Simulation summary

YAuOS (Cmme, orthorhombic); DFT-HSE06; E_f -2.06 eV/atom
SnHfF6 (Fm-3m); DFT-PBEsol; low-frequency dielectric constant 11.0
Au4Si (I-42m, tetragonal), uniaxially strained by -4.5% along [110]; optB88-vdW; average volume per atom 18.4 Å³/atom
RbKAuAs (Ama2), at 1.5 GPa; DFT-r2SCAN (remark: doubtful); low-frequency dielectric constant 10.6
MgZn4S5 (I-4m2, tetragonal); PET-MAD-S 1.6 (machine-learned potential); bulk modulus K 72 GPa
C2BiO3 (C2/m, monoclinic); r2SCAN+D3(BJ) (remark: doubtful); m_e* 1.88 m0
Cs5AgBr4 (I4/mmm, tetragonal); DFT-PBEsol; elastic Debye temperature θ_D 105.8 K
CuIr3 (Cmmm, orthorhombic); SevenNet-l3i5 (machine-learned potential); isotropic shear modulus μ (Hill approximation) 92.23 GPa; polycrystalline Young's modulus (Hill) 250.1 GPa; ω_max(Γ) of the simulation cell 198.3 cm⁻¹; ν (Hill average) 0.356; polycrystalline longitudinal sound velocity 4.660 km s⁻¹; speed of sound (shear waves, polycrystal) 2.205 km s⁻¹
Sr2ZnO2Br2 (C2/m, monoclinic), -0.5% equibiaxial strain in (100); DFT-HSE06; calculated band gap 5.12 eV
InAu2Sb (Pm, monoclinic); DFT-r2SCAN; E_f -0.13 eV/atom
K2ZnPbO4 (P2/m), on the lattice of K2CdPbO4; HISS+SOC; frequency of the lowest Γ-point optical mode (negative values denote imaginary frequencies) 34.76 cm⁻¹
MgO (I4/m, tetragonal); r2SCAN+D3(BJ); average volume per atom 13.9 Å³/atom; vs lab value: MgO (Fm-3m): volume 9.35 Å³/atom (300 K, diffraction)